Calculated properties

compound & space group & case & expt. & method & remark & volume [Å³ per atom] \\
\hline
titanium phosphide & Fm3̄m & - & - & rSCAN & - & 15.4 \\
MgPd₆Ga & P4/mmm & - & - & r2SCAN meta-GGA & - & 14.9 \\
Cu₃BS₄ & I4̄2m & - & - & BEEF-vdW & - & 16.4 \\
Ti₃CoPt₂Si₃ & P3m1 & (0001)-plane biaxial strain: -1% & - & r2SCAN meta-GGA & - & 16.1 \\
C₂H₄N₂Te₂ & P2₁/c & - & - & HSE06+D3 & - & 16.5 \\
C₃FBrTe₃ & P2₁/c & under an applied pressure of 4 GPa & - & HSE06+D3 & - & 20.5 \\
Sc₄NiPt₃Cu₄Sn₄ & P4̄3m & (001)-plane biaxial strain: +1% & - & r2SCAN meta-GGA & - & 16.7 \\
Fe₇Cr₆ & R3̄m & (0001)-plane biaxial strain: -1% & - & SevenNet-0 (machine-learned potential) & - & 11.2 \\
Ga4Se3S & P3m1 & - & - & PET-OMat-S+D3(BJ) (machine-learned potential) & - & 23.7 \\
Na₃RhO₄ & I4/mmm & - & - & r2SCAN meta-GGA & - & 13.0 \\
CoAu5 & C2/m & - & - & EAM (force field) & - & 16.0 \\
LaAuO₂ & Pnnm & - & - & optB88-vdW & - & 17.2 \\
Pb2TcO4 & I4/mmm & - & - & DFT (PBEsol) & - & 13.8 \\
iron digermanide & P4/mmm & spins antiparallel between neighbouring (100) planes & - & DFT (PBEsol) & - & 14.1 \\
Zr2IClBr4 & Cm & - & - & HSE06+D3 & - & 34.2 \\
Ti₃Ru₃C₄ & P3m1 & - & - & DFT (PBEsol) & - & 12.0 \\
TaMnAu₆ & C2/m & - & - & r2SCAN meta-GGA & - & 17.1 \\
titanium orthosilicate & Pmmm & - & - & DFT (PBEsol) & - & 9.2 \\
Ba₃Mn₂FeO₉ & P3m1 & (0001)-plane biaxial strain: +0.75% & - & MACE-MPA-0 (machine-learned potential) & doubtful & 13.2 \\
AcInOS₂ & P4/nmm & - & - & MACE-MPA-0 (machine-learned potential) & - & 22.7 \\
bismuth dioxide & C2/c & (001)-plane biaxial strain: +1% & unstrained BiO2 (C2/c): volume 13.98 Å³/atom (diffraction) & r2SCAN meta-GGA & - & 14.4 \\
Co₃GaAl₂ & I4/mmm & I4/mmm ordered phase, 67% dissimilar pairs & - & DFT (PBEsol) & - & 11.3 \\
Mo₂WPd₃AlGe₂ & Pm & - & - & DFT (PBEsol) & - & 14.9 \\
Ba2SnBi5 & I4mm & - & - & PET-OMat-S (machine-learned potential) & - & 35.4 \\